DFT results

| compound | space group | system | method | remark | result | lab value |
|---|---|---|---|---|---|---|
| Hf₄ZrSSe₉ | Cm | - | B3PW91 | - | calculated band gap 1.49 eV | - |
| Sr₂Bi₂O₂Se₃ | C2/m | +3% biaxial strain in the (001) plane, other dimensions held | PBEsol | doubtful | mean electron mass 0.30 m_e | - |
| Ni-Pd-Al compound Ni₂PdAl | P4/mmm | - | PBEsol | - | density 8.624 g/cm³; mean distance to the nearest neighbour 2.557 Å; lattice constant a 3.616 Å; lattice constant c 3.694 Å; mean distance from the Ni site to its 12 nearest neighbours 2.575 Å | - |
| barium strontium cobalt phosphide BaSrCo₄P₈ | P4/mmm | at 6 GPa | r2SCAN | - | density of states within about 0.4 eV of the Fermi level 0.528 states/eV per atom | - |
| In5GaN5As | P3m1 | - | PET-OMAD-S (machine-learned potential) | - | shear modulus (Hill average) 29.60 GPa; Young's modulus (Hill average) 81.49 GPa; elastic constant C11 155.0 GPa; elastic constant C12 87.50 GPa; elastic constant C13 78.46 GPa; elastic constant C33 193.6 GPa | - |
| C₂GeSi | R3m | - | mTASK | - | density of states within about 0.2 eV of the Fermi level 0.184 states/eV per atom | - |
| Zr-Ga-Al compound Zr₃Ga₃Al₂ | Pmmm | +0.75% biaxial strain in the (100) plane | optB86b-vdW | - | density of states within about 0.2 eV of the Fermi level 0.506 states/eV per atom | - |
| P4SO6 | P21/c | at 2 GPa | HSE06+D3(BJ) | - | mean electron mass 1.14 m_e | - |
| Sr-Pd-Pb compound SrPdPb₃ | I4mm | - | OFR2 | - | volume 28.5 Å³/atom | - |
| lithium uranium oxide Li₄UO₅ | I4/m | +1.5% biaxial strain in the (001) plane | PBEsol | - | lowest optical phonon at the zone centre (negative if imaginary) 151.7 cm⁻¹; mean electronic relative permittivity 4.277; long-wavelength refractive index (mean over directions) 2.068; birefringence (extraordinary less ordinary index) 0.077 | - |
| manganese nickel germanide MnNiGe | P6₃/mmc | spins up-down-up-down | MVS | - | largest spin moment on one atom 3.449 μB | - |
| As₂Se₃ | C2/m | at 3 GPa | HSE06+D3 | - | lattice constant a 13.03 Å; lattice constant b 3.674 Å; lattice constant c 9.159 Å; density 5.886 g/cm³; mean distance to the nearest neighbour 2.469 Å; shortest distance from Se to its first shell of neighbours 2.412 Å | As2Se3 (C2/m): a = 13.37, b = 3.73, c = 9.31 Å (powder, diffraction, on the paper's own axes); As2Se3 (amorphous, glass) at ambient pressure: density = 4.64 g/cm³ |
| gallium indium nitride Ga₂In₃N₅ | C2/m | - | WC | - | calculated smallest direct gap 0.941 eV | - |
| In3PAs2 | P-3m1 | - | r2SCAN | - | bulk modulus 76 GPa | - |
| Ac₂HfN₂O₂ | I4/mmm | - | revPBE0 | - | calculated smallest direct gap 2.842 eV; median energy of the optical transitions 8.721 eV | - |
| CuIn4AlTe8 | P-42m | - | PET-OMat-S (machine-learned potential) | - | elastic constant C44 19.32 GPa; Poisson's ratio (Hill average) 0.256; longitudinal speed of sound in a polycrystal 2.788 km/s; transverse speed of sound in a polycrystal 1.596 km/s; elastic Debye temperature 160.9 K | - |